Computed values

When Ag2PO3 (P-31m) is calculated with HSE06, the calculated Eg^dir is 3.54 eV.
We ran r²SCAN on Lu3PdAg2Al3 (P-62m) and found that its calculated density is 8.65 g/cm^3, its atomization energy per atom is 4.31 eV/atom and its electronic density of states at the Fermi level N(EF) is 0.55 per eV per atom.
When intermetallic Pr2Zn17 (R-3m) is calculated with PBE (remark: 4f moments left out), the net spin moment is 0.00 Bohr magnetons per atom.
When RbNaTe (P4/nmm) is calculated with DD-r2SCANH with spin-orbit coupling, the bandgap difference (lowest direct − fundamental, DD-r2SCANH) is 0.03 eV.
We ran r2SCAN+rVV10 on pyrite-type PtSb2 and found that its G is 73 GPa and its E-modulus is 182 GPa.
When Ag2PdCl4 (silver palladium chloride) (Cmce) is calculated with r2SCAN+rVV10, the mean atomic volume is 22.8 Å^3/atom. In experiments on it, the volume is 23.43 Å³/atom (diffraction).
When ThNi2Si (thorium nickel silicide) (R-3m) is calculated with r²SCAN, the mean atomic volume is 16.5 Å^3/atom.
When Pb2ZnF6 (lead zinc fluoride) (P21/c) is calculated with r²SCAN, the calculated density is 7.86 g/cm^3, the energy above the convex hull of competing phases is -10 meV per atom and the atomization energy per atom is 3.95 eV/atom.
When Ni4Be2GaSi (P4/mmm) is calculated with r²SCAN, the E_f is -0.40 eV/atom.
When MnFe2O4 (manganese iron oxide) (Pmma) is calculated with r²SCAN, the calculated electronic band gap is 0.00 eV. Experiment gives MnFe2O4 (Fd-3m) a band gap of 1.5 eV (nanostructure, 6 nm, diffuse reflectance).
When AgScP2S6 (P-31c) is calculated with r²SCAN, the net spin moment is 0.00 Bohr magnetons per atom.
We ran r2SCAN+U on Mn2As2O7 (C2/m) and found that its net spin moment is 0.00 Bohr magnetons per atom.
We ran r2SCAN+U on VIBr2 (P-1) (remark: the magnetic order is undecided) and found that its highest magnetic moment on any atom is 1.91 μ_B, its magnetisation μ0M is 0.18 T and its ferromagnetic stabilization energy relative to the lowest competing magnetic order is 0.0 meV per magnetic atom.
When CaTaF7 (calcium tantalum fluoride) (Imm2) is calculated with HSE06, the E_f is -3.65 eV/atom.
When NdTmS3 (neodymium thulium sulfide) (P21/m) is calculated with r2SCAN+rVV10, the calculated density is 6.06 g/cm^3 and the energy above the convex hull of competing phases is -3 meV per atom.
We ran HSE06 on PrAsTe (Pnma) (remark: 4f levels left out) and found that its calculated electronic band gap is 0.42 eV.
We ran r2SCAN+rVV10 on scheelite-type BaWO4 (I41/a) and found that its calculated electronic band gap is 5.22 eV.
When MnCuAs (manganese copper arsenide) (Pnma) is calculated with r2SCAN linear response, Monte Carlo, the Néel temperature from linear-response theory is 469 K. When it is measured, the Néel temperature is 360 K (for Mn, of the Mn moments, by resistivity and neutron diffraction, on a single crystal of Cu₀.₉₅MnAs).
When intermetallic LiAu2 (Pnma) is calculated with r²SCAN, the calculated density is 13.52 g/cm^3, the atomization energy per atom is 3.17 eV/atom and the electronic density of states at the Fermi level N(EF) is 0.24 per eV per atom.
We ran r²SCAN on ferroelectric NaNO2 and found that its calculated density is 2.21 g/cm^3, its energy above the convex hull of competing phases is 29 meV per atom and its atomization energy per atom is 3.82 eV/atom. Experimentally, it has a density of 2.168 g/cm³ (body-centered orthorhombic).
We ran r2SCAN+U on Fe3O2F5 (Cmmm) and found that its E_f is -2.24 eV/atom.
When SO3 (P21/c) is calculated with r2SCAN+rVV10, the calculated electronic band gap is 6.12 eV.
We ran HSE06 on Cs2RbInCl6 (cesium rubidium indium chloride) (R-3) and found that its calculated Eg^dir is 5.34 eV.
We ran r²SCAN on TaVB2 (tantalum vanadium boride) (Amm2) (no spin) and found that its E_f is -0.87 eV/atom.
When intermetallic Li3LaBi2 (P-3m1) is calculated with r2SCAN+rVV10, the mean atomic volume is 24.2 Å^3/atom. When it is measured, the volume is 24.06 Å³/atom (200 K, diffraction).
We ran HSE06 on Sm2MnTcO6 (samarium manganese technetium oxide) (P21/c) (remark: 4f moments left out) and found that its highest magnetic moment on any atom is 4.17 μ_B, its magnetisation μ0M is 0.19 T and its ferromagnetic stabilization energy relative to the lowest competing magnetic order is -75 meV per magnetic atom.
We ran r²SCAN on intermetallic Sc2Mn3Co (C2/m) and found that its calculated density is 5.61 g/cm^3, its atomization energy per atom is 3.91 eV/atom and its electronic density of states at the Fermi level N(EF) is 0.751 per eV per atom.
We ran r²SCAN on Al2SiO4F2 (Cm) and found that its mean atomic volume is 9.7 Å^3/atom. Experimentally, Al2SiO4F2 (Pnma) has a volume of 9.55 Å³/atom (293 K, diffraction).
We ran r2SCAN+U+rVV10 on YAcNi2O5 (P4/mmm) and found that its calculated electronic band gap is 1.41 eV.
When Lu4Cu6S9 (C2/m) is calculated with PBE, the calculated density is 6.29 g/cm^3, the energy above the convex hull of competing phases is 21 meV per atom and the atomization energy per atom is 4.58 eV/atom.
We ran r2SCAN+U+rVV10 on MnSiTeO6 (P-31c) and found that its E_f is -2.02 eV/atom.
We ran r²SCAN on Ce3N4 (cerium nitride) (R-3m) and found that its calculated density is 7.36 g/cm^3, its energy above the convex hull of competing phases is -96 meV per atom and its atomization energy per atom is 6.02 eV/atom.